First-principles data

MACE-MPA-0+D3(BJ) (machine-learned potential) run on K2NaAg3C6N6 [P-31m], B substituting for C, 1 in 12 finished: substitution energy = 1.09 eV
PBEsol run on CoFe [Cmme, no. 67] finished: volume = 10.9 Å³/atom; vs expt.: CoFe (Pm-3m): volume 11.66 Å³/atom (diffraction)
r2SCAN run on Au2SnSb [R-3m, no. 166] finished: formation energy = -0.05 eV/atom
HSE06 run on Ti5Zn2Al [I4/mmm, no. 139] (remark: doubtful: it includes the strain energy of another functional's geometry) finished: formation energy = -0.22 eV/atom